First-principles data

GGA-PBEsol predicts that yavapaiite-type BaGeP$_{2}$O$_{8}$ (remark: doubtful) has a hole mass (harmonic mean over directions) of 2.117 m_e.
Experiment gives unstrained CdCl2 (R-3m) a band gap of 6.4 eV (single crystal, near-normal-incidence reflectance). HSE06@PBE predicts that CdCl$_{2}$ (cadmium(II) chloride) (R$\bar{3}$m) (ε$_{biax}$ = -1% in the (0001) plane) has a calculated smallest direct gap of 4.969 eV.
MACE-MPA-0 (machine-learned potential) predicts that Hf$_{2}$ZrSnO$_{8}$ (R3m) has a formation energy of -3.1 eV/atom.
revPBE predicts that Hf$_{4}$S$_{5}$Se$_{3}$ (Cm) (remark: doubtful: it includes the strain energy of another functional's geometry) has a formation energy of -1.5 eV/atom.
rev-vdW-DF2 gives Mo3ReS4Te4 (No. 6) (at 0.5 GPa) a density of states within about 0.4 eV of the Fermi level of 0.358 states/eV per atom.
vdW-DF-C09 gives BN (boron nitride) (P$\bar{6}$m2) a lowest optical phonon at the zone centre (negative if imaginary) of 62.75 cm⁻¹.
In the lab, Sr2TiO4 (I4/mmm) at ambient pressure shows a highest zone-centre phonon of 578 cm⁻¹ (powder, Raman). GGA-PBEsol gives Ruddlesden-Popper strontium orthotitanate (at a pressure of 5 GPa) (remark: without LO-TO splitting) a highest zone-center phonon of 590 cm-1.
LDA predicts that Ag$_{2}$AlGaTe$_{4}$ (I$\bar{4}$) has an electron effective mass of 0.07 m_e.
GGA-PBEsol predicts that Y2ScAlO6 (P-6m2) (-0.5% biaxial strain in the (0001) plane) has a lattice constant a of 3.492 Å, a lattice constant c of 11.78 Å, a density of 4.617 g/cm³, a mean distance to the nearest neighbour of 2.005 Å, a shortest distance from Sc to its first shell of neighbours of 2.016 Å and a longest distance from Sc to its first shell of neighbours of 2.060 Å.
SevenNet-0 (machine-learned potential) gives GeHfO$_{3}$ (I4/m) a lowest optical phonon at the zone centre (negative if imaginary) of -172.1 cm⁻¹.
Experiment gives SiC (51-layer polytype, R3m) a volume of 10.34 Å³/atom (diffraction). GFN1-xTB (tight binding) predicts that SiC (silicon carbide) (Imm2) has a volume of 12 Å³/atom.
Experiment gives unstrained AlN (wurtzite, P63mc) a band gap of 6.02 eV (298 K). GW (G0W0 from PBE) gives wurtzite AlN (P63mc) (-3% uniaxial strain along [11-20]) a calculated band gap of 5.8 eV.
GGA-PBEsol predicts that a sheet of BiSbN2F2 has a calculated band gap of 1.8 eV.
GGA-PBEsol predicts that Zr$_{3}$TiO$_{8}$ (Amm2) (remark: doubtful: it includes the strain energy of another functional's geometry) has a formation energy of -3.4 eV/atom.
LDA gives CdSnSe$_{2}$Te (R3m) (remark: doubtful: it includes the strain energy of another functional's geometry) a formation energy of -0.2 eV/atom.
GGA-PBEsol predicts that Sc$_{3}$PbC (Pm$\bar{3}$m) has a Poisson's ratio (Hill average) of 0.186, a longitudinal speed of sound in a polycrystal of 5.815 km/s, a transverse speed of sound in a polycrystal of 3.611 km/s and an elastic Debye temperature of 449.9 K.
GGA-PBE gives CaCO$_{3}$ (calcium carbonate) (Pnma) (ε$_{biax}$ = -1% in the (010) plane) a longest distance from C to its first shell of neighbours of 1.303 Å and a strain normal to the (010) plane of 0.711 %.
Experimentally, unstrained Fe0.5Ni0.5 (alloy, Fm-3m) has an ordered moment of 2.6 μB (for Fe, neutron diffraction and magnetometry). r²SCAN predicts that NiFe (R$\bar{3}$m) (ε$_{biax}$ = +0.5% in the (0001) plane) has a density of states within about 0.2 eV of the Fermi level of 0.851 states/eV per atom, a mean Fermi velocity of 3.785 10⁵ m/s, a spin polarisation near the Fermi level of -69.07 % and a largest spin moment on one atom of 2.834 μB.
LDA gives LaAg$_{2}$ (P6/mmm) (lattice fixed to that of LaZn$_{2}$) a lowest optical phonon at the zone centre (negative if imaginary) of 69.99 cm⁻¹.
PBE+D3(BJ) predicts that TlI$_{3}$ (thallium(I) triiodide) (I4/mmm) has a formation energy of -0.6 eV/atom.
GGA-PBE predicts that CdZn$_{4}$Se$_{5}$ (I$\bar{4}$m2) ([110]–[001] shear strain: +1.5%) has a hole mass (harmonic mean over directions) of 0.207 m_e, an energy relative to the unstrained cell of 0.564 meV/atom and a shear stress of 0.481 GPa.
Experimentally, ScN (Fm-3m) has a highest zone-centre phonon of 340.7 cm⁻¹ (film, spectroscopic ellipsometry). GGA-PBE predicts that cubic scandium mononitride (remark: without LO-TO splitting) has a highest zone-center phonon of 281 cm-1.
GGA-PBE predicts that zinc-blende SiGe (F-43m) has a density of 3.817 g/cm³, a mean distance to the nearest neighbour of 2.423 Å, a lattice constant a of 5.596 Å and a shortest distance from Si to another atom of 2.423 Å.
SevenNet-l3i5 (machine-learned potential) predicts that In$_{2}$Al$_{5}$P$_{7}$ (I$\bar{4}$m2) has a formation energy of -0.5 eV/atom.
GFN1-xTB (tight binding) predicts that Mo$_{6}$PbSe$_{4}$S$_{4}$ (P$\bar{1}$) (ε$_{biax}$ = +0.5% in the (001) plane) has an energy relative to the unstrained cell of 0.207 meV/atom and a mean in-plane stress, positive in tension of 0.439 GPa.
LDA gives a 2D slab of In$_{2}$GaSb$_{3}$S$_{9}$ a hole mass (harmonic mean over directions) of 0.504 m_e.
Experimentally, unstrained SiO2 (P6222) has a volume of 13.23 Å³/atom (diffraction). non-SCC DFTB (tight binding) predicts that β-quartz silicon dioxide (+1% uniaxial strain parallel to [1$\bar{1}$00]) has a volume of 13 Å³/atom.
GGA-PBE predicts that In$_{3}$GaSe$_{4}$ (Cmmm) (lattice fixed to that of In$_{3}$GaTe$_{4}$) has a density of states within about 0.2 eV of the Fermi level of 0.371 states/eV per atom.
GGA-PBE predicts that CrFeCo$_{6}$Si$_{8}$ (R3) has a largest spin moment on one atom of 0.695 μB.
GFN1-xTB (tight binding) predicts that CuAu-ordered Ga$_{2}$PAs (P$\bar{4}$m2) has a volume of 23 Å³/atom.
r2SCANh gives vacancy-ordered double perovskite Cs2TeCl6 (Fm-3m) (at 1 GPa) a calculated smallest direct gap of 3.551 eV.
PET-OMat-S (machine-learned potential) predicts that WMoO$_{6}$ (Pmma) (ε$_{biax}$ = +2% in the (100) plane) has an energy relative to the unstrained cell of 13.19 meV/atom and a mean in-plane stress, positive in tension of 6.892 GPa.